DFT results

NaCaAlH6 [F-43m], on the lattice of NaSrAlH6 by HSE06 → calculated smallest direct gap 3.192 eV
Al5C3N [P63mc], +3% biaxial strain in the (10-10) plane by evGW0@r²SCAN → calculated smallest direct gap 2.484 eV
InS [Pnnm] by r²SCANh (remark: doubtful: the result may owe much to the strain of another method's geometry) → calculated smallest direct gap 2.662 eV; vs experimental value: smallest direct gap 2.58 eV (orthorhombic, single crystal, 10 K, optical absorption)
SrBi2O4 [C2/m], +1% uniaxial strain along [001] by r²SCAN+rVV10 → calculated smallest direct gap 3.167 eV
β-InSe [P63/mmc] by LDA → calculated smallest direct gap 0.305 eV; vs experimental value: band gap 1.34 eV (as the energy of the lowest free exciton, at 17 K, by optical absorption, on a single crystal)
HgPbS2 [P-4m2], at 1 GPa by GLLB-SC → calculated smallest direct gap 1.792 eV
SnSi3 [Cmcm] by mTASK → calculated smallest direct gap 1.076 eV
Hf2GeSiO8 [Cmm2], on the lattice of Hf2SnSiO8 by DD-r²SCANH → calculated smallest direct gap 5.045 eV
AgAlS2 [R3m] by DD-RSH-CAM → calculated smallest direct gap 2.933 eV; vs experimental value: AgAlS2 (I-42d): band gap 3.13 eV (single crystal, room-temperature gap)
Na2PbI4 [Cmmm], +2.4% biaxial strain in the (001) plane, other dimensions held by DD-RSH-CAM → calculated smallest direct gap 4.728 eV
NaCdCl3 [Pm-3m] by GW (G0W0@PBE) → calculated smallest direct gap 4.897 eV
MgH2CdO2Cl2 [P3m1] by GW (G0W0@HSE06) → calculated smallest direct gap 5.819 eV